Computed values

Ag3Au5Ga6 in Amm2 | N12 | theoretical electronic band gap 0.00 eV
Ba3Ga2Ge2 (barium gallium germanide) in Immm | HSEsol | theoretical electronic band gap 0.00 eV
CoPt4, (10-11) film, about 7 Å thick ({733} on the underlying cubic axes), with Ir for the outermost Pt | mBEEF | theoretical electronic band gap 0.00 eV
CuGeSiP3 in Cm, (010) surface, t_film = 5.6 Å | DFT-PBEsol | theoretical electronic band gap 0.00 eV
Mg-Ag-In compound Mg2Ag2In in P4/mbm, (100) surface, t_film = 11.3 Å | DFT-PBEsol | theoretical electronic band gap 0.00 eV
TiTa in P4/nmm | DFT-PBEsol | theoretical electronic band gap 0.00 eV
TaPtS2Se2 in Cm, sheet, 4 layers | r2SCAN+D3(BJ) | theoretical electronic band gap 0.00 eV
Ca-Pd-Ga-Al compound CaPd4Ga2Al in R-3m, (10-10) surface, t_film = 3.7 Å | HSEsol | theoretical electronic band gap 0.00 eV
LaPdZnGe2 (lanthanum palladium zinc germanide) in I-4m2 | DFT-HSE06 | theoretical electronic band gap 0.00 eV
CrB-type LaGa in Cmcm | DFT-HSE06 | theoretical electronic band gap 0.00 eV
Ca-Mg-Cu compound CaMg2Cu4 in I4/mcm | DFT-HSE06 | theoretical electronic band gap 0.00 eV
Au-Cu compound Au2Cu, (001)-oriented film, ~11 Å thick | DFT-r2SCAN | theoretical electronic band gap 0.00 eV
Sr-Ir-Cu-Ga compound SrIr2CuGa4 in R-3m, (11-20) surface, t_film = 8.5 Å | DFT-HSE06 | theoretical electronic band gap 0.00 eV
SnZnTe2 (tin zinc telluride) in P6_3mc, atomically thin sheet, 1 monolayer | r2SCAN+D3(BJ) | theoretical electronic band gap 1.20 eV
Li-Nb-Co-Al compound LiNbCoAl in F-43m | GW (G0W0@PBEsol) | theoretical electronic band gap 0.69 eV
Sc-Ag-Ga compound ScAgGa in P6_3/mmc | DFT-HSE06 | theoretical electronic band gap 0.00 eV
Hf-Nb-Zn compound Hf4NbZn5 in P4/mmm, (101) surface, t_film = 9.8 Å | DFT-HSE06 | theoretical electronic band gap 0.00 eV
Fr4RbBr5 in Immm | DFT-HSE06 | theoretical electronic band gap 4.98 eV
Cu7Ge (copper germanide) in Immm | vdW-DF2 | theoretical electronic band gap 0.00 eV
V-Mo compound V2Mo in I4/mmm, (110) surface, t_film = 8.5 Å | DFT-PBEsol | theoretical electronic band gap 0.00 eV
Mg4Pt2GaGe (magnesium platinum gallium germanide), (11-20)-oriented film, thickness: approx. 11 Å, indexing: ordered cell | DFT-HSE06 | theoretical electronic band gap 0.00 eV
MgZn4Se4Te in Cm | HISS | theoretical electronic band gap 2.56 eV
LaScO3 (lanthanum scandium oxide) in P-6m2, (11-20) surface, t_film = 8.9 Å | DFT-HSE06 | theoretical electronic band gap 1.68 eV [measured: bulk LaScO3 (Pnma): band gap = 6.0 eV (onset of optical conductivity)]
USbTe in P4/nmm | HSE03 | theoretical electronic band gap 0.00 eV [measured: band gap = 0 eV (a metal, no gap)]